Computed values

| Compound | Symmetry | Theory | Result | experiment |
|---|---|---|---|---|
| Li1 Nb1 O3 | P4mm, tetragonal | r²SCAN | cell volume per atom 12.6 A^3/atom | Li1 Nb1 O3 (R3c): volume 10.62 Å³/atom (300 K, diffraction) |
| beta-Li₂SO₄ | - | HSE06 | calculated electronic band gap 8.14 eV | - |
| CaScTaIr2 | I-4m2 | r²SCAN | ρλ along the worst axis 24.8 ×10⁻¹⁶ Ω m² | - |
| NiGeTe | P21/c | r²SCAN | Ni 3d PDOS at EF (states/eV/Ni atom) 0.26; Ge 4s PDOS at EF (states/eV/Ge atom) 0.056; Ge 4p PDOS at EF (states/eV/Ge atom) 0.12; Te 5s PDOS at EF (states/eV/Te atom) 0.021; Te 5p PDOS at EF (states/eV/Te atom) 0.21 | - |
| Fe1 Ir3 Zr2 | R3̄m, rhombohedral | r²SCAN | NN Fe–Ir separation 2.51 angstrom; NN Zr–Ir separation 2.90 angstrom | - |
| InSn4S5 | I4/m | r²SCAN | density of states at the Fermi level with spin-orbit coupling 0.17 per eV per atom | - |
| Fe1 Ni2 Pt1 | I4̄m2, tetragonal | r²SCAN | magnetic moment at the Fe site 3.27 Bohr magnetons; magnetic moment at the Pt site 0.38 Bohr magnetons | - |
| Mo1 Pt8 V2 | C2/m, monoclinic | r²SCAN | ρλ along the worst axis 39.6 ×10⁻¹⁶ Ω m² | - |
| Au1 Ba2 Sr1 | Pnna, orthorhombic | r²SCAN | ΔEf -0.44 eV per atom | - |
| Ga3 Rh1 Y2 | P6₃/mmc, hexagonal | r²SCAN | free-carrier plasma energy without interband screening 2.31 eV; smallest eigenvalue of the unscreened plasma frequency tensor 2.12 eV; lowest-energy plasmon 14.72 eV; solar absorptance αs (opaque) 47 %; visible transmittance T_vis at a film thickness of 10 nm 23 %; energy width ΔE of the hyperbolic window 0.00 eV | - |
| Cl8 Pu2 U1 | C2/m, monoclinic | r2SCAN+rVV10 | magnetization 0.35 T; P(EF) 100 % | - |
| NaFe2Mo2O8(OH)·H2O | Cm | HSE06 | calculated electronic band gap 2.71 eV | - |